DFT results

r2SCAN, from the Fermi surface run on TiTe5 in #63 finished: mean free-carrier plasma frequency ωpl = 2.34 eV
r2SCAN, from the Fermi surface run on Sc2RhGa in #123 finished: mean free-carrier plasma frequency ωpl = 4.64 eV
r2SCAN, from the Fermi surface run on Zr2AsS in #160 finished: mean free-carrier plasma frequency ωpl = 3.57 eV
r2SCAN, from the Fermi surface run on Pt3Au2 in #166 finished: mean free-carrier plasma frequency ωpl = 6.77 eV
r2SCAN, from the Fermi surface run on TaAu3 in P4/mmm finished: mean free-carrier plasma frequency ωpl = 6.56 eV
r2SCAN+rVV10, from the Fermi surface run on Sc3Pt2 in #127 finished: mean free-carrier plasma frequency ωpl = 2.80 eV
r2SCAN, from the Fermi surface run on Sc5AsS4 in #71 finished: mean free-carrier plasma frequency ωpl = 5.31 eV
r2SCAN, from the Fermi surface run on Ca2AlGe in Amm2 finished: mean free-carrier plasma frequency ωpl = 2.57 eV
r2SCAN, from the Fermi surface run on Ta5Ge3 in #140 finished: mean free-carrier plasma frequency ωpl = 2.42 eV
r2SCAN+rVV10, from the Fermi surface run on Ca4S3 in I-43d finished: mean free-carrier plasma frequency ωpl = 1.58 eV
r2SCAN, from the Fermi surface run on Nb3Mo in #221 finished: mean free-carrier plasma frequency ωpl = 7.14 eV
r2SCAN, from the Fermi surface run on Ni4SnGe3 in Imm2 finished: mean free-carrier plasma frequency ωpl = 5.54 eV
PBEsol, from the Fermi surface run on Zr4In2N in #141 finished: mean free-carrier plasma frequency ωpl = 1.63 eV
r2SCAN, from the Fermi surface run on rocksalt VN in #225 finished: mean free-carrier plasma frequency ωpl = 5.29 eV; vs lab value: VN (Fm-3m): plasma energy = 6.4 eV (film, 300 nm, spectroscopic ellipsometry)
r2SCAN, from the Fermi surface run on ZrPd7 in #123 finished: mean free-carrier plasma frequency ωpl = 3.98 eV
r2SCAN+rVV10, from the Fermi surface run on CrB-type YSi in #63 finished: mean free-carrier plasma frequency ωpl = 3.85 eV
r2SCAN+rVV10, from the Fermi surface run on Sc3In2Te6 in #12 finished: mean free-carrier plasma frequency ωpl = 2.07 eV
r2SCAN, from the Fermi surface run on Y2Ni2Sn in #71 finished: mean free-carrier plasma frequency ωpl = 3.61 eV
r2SCAN, from the Fermi surface run on Sc2RuRh in #225 finished: mean free-carrier plasma frequency ωpl = 6.46 eV
r2SCAN, from the Fermi surface run on Ni3Pd4 in #12 finished: mean free-carrier plasma frequency ωpl = 5.17 eV
r2SCAN, from the Fermi surface run on HfTi2C in #12 finished: mean free-carrier plasma frequency ωpl = 2.13 eV
r2SCAN, from the Fermi surface run on Ta6Mo in C2/m finished: mean free-carrier plasma frequency ωpl = 6.35 eV
r2SCAN+rVV10, from the Fermi surface run on BaRh in #63 finished: mean free-carrier plasma frequency ωpl = 3.11 eV
r2SCAN, from the Fermi surface run on ScHf in #51 finished: mean free-carrier plasma frequency ωpl = 3.04 eV